orthorhombic rubidium thallium magnesium fluoride RbTlMgF6 in Imma, non-spin-polarized
functional: r²SCAN
volume: 17.2 Å³/atom

cubic cesium beryllium vanadium oxide CsBeVO4 in F-43m
functional: r²SCAN+rVV10
volume: 16.3 Å³/atom

tetragonal lead fluoroiodide in I4/mmm
functional: r²SCAN+rVV10
volume: 29.9 Å³/atom
experimental value: PbIF (P4/nmm): volume 26.33 Å³/atom (293 K, diffraction)

antiperovskite Cr3GaN
functional: PBEsol
volume: 10.8 Å³/atom

Li7DyS5 in P2/m
functional: r²SCAN
volume: 16.9 Å³/atom

monoclinic sodium antimony disulfide
functional: r²SCAN
volume: 24.5 Å³/atom
experimental value: NaSbS2 (P-1): volume 23.95 Å³/atom (diffraction)

monoclinic TaTeBr3 in P2/c
functional: r²SCAN+D4
volume: 30.7 Å³/atom

triclinic iodine trichloride in P-1
functional: r²SCAN+rVV10
volume: 29.5 Å³/atom
experimental value: volume 30.47 Å³/atom (diffraction)

orthorhombic Li2Co2VO4(AsO4) in Amm2
functional: r²SCAN+U
volume: 10.7 Å³/atom

rhombohedral Mn3GeTe2 in R-3m
functional: r²SCAN
volume: 21.6 Å³/atom

monoclinic Mn2O(PO4) in C2/c
functional: r²SCAN+U+rVV10
volume: 11.4 Å³/atom

monoclinic lanthanum vanadium technetium oxide La2VTcO6 in P21/c
functional: r²SCAN
volume: 12.5 Å³/atom

rhombohedral Ba3AsI3 in R3c
functional: r²SCAN+rVV10
volume: 40.2 Å³/atom

monoclinic Cs4As2O7 in Cm
functional: PBE
volume: 25.9 Å³/atom

hexagonal gadolinium niobium nitride Gd2Nb3N5 in P63/mmc
functional: r²SCAN
volume: 12.0 Å³/atom

tetragonal scandium manganese cobalt carbide ScMnCo2C in P4/mmm
functional: r²SCAN
volume: 12.6 Å³/atom

tetragonal Ag3SbS4 in I-42m
functional: r²SCAN+rVV10
volume: 23.8 Å³/atom

tetragonal potassium molybdenum arsenide KMo2As2 in I4/mmm
functional: r²SCAN
volume: 22.2 Å³/atom

orthorhombic AlVBO4 in Pnma
functional: r²SCAN
volume: 8.5 Å³/atom

monoclinic strontium manganese chloride SrMnCl4 in P21/c
functional: r²SCAN+U
volume: 27.3 Å³/atom

cubic stannous bromide in Fm-3m
functional: vdW-DF-cx
volume: 31.2 Å³/atom

tetragonal BaMgAsH in P4/nmm
functional: r²SCAN
volume: 23.2 Å³/atom

monoclinic Pb5S2I6 in C2/m
functional: PBE
volume: 39.0 Å³/atom
experimental value: volume 35.26 Å³/atom (diffraction)

orthorhombic indium niobate in Pnc2
functional: r²SCAN
volume: 12.2 Å³/atom
experimental value: InNbO4 (P2/c): volume 11.96 Å³/atom (diffraction)

cubic sodium strontium iron oxide NaSrFe2O6 in Fm-3m
functional: r²SCAN
volume: 10.7 Å³/atom

V3Mo2B6 in Cmmm
functional: r²SCAN
volume: 9.2 Å³/atom

monoclinic iron platinum oxide FePtO4 in P2/c
functional: r²SCAN
volume: 10.2 Å³/atom

triclinic ZnAsO2Br in P1
functional: HSE06+D3
volume: 18.6 Å³/atom

hexagonal potassium lithium beryllium fluoride KLiBeF4 in P63
functional: r²SCAN+rVV10
volume: 13.1 Å³/atom

cubic Na-Ca-Au compound NaCaAu in F-43m
functional: r²SCAN
volume: 28.7 Å³/atom

orthorhombic TbTaON2 in Pnma
functional: PBE
volume: 12.5 Å³/atom

orthorhombic barium lead bismuth oxide Ba4PbBiO8 in Cmmm
functional: r²SCAN
volume: 18.1 Å³/atom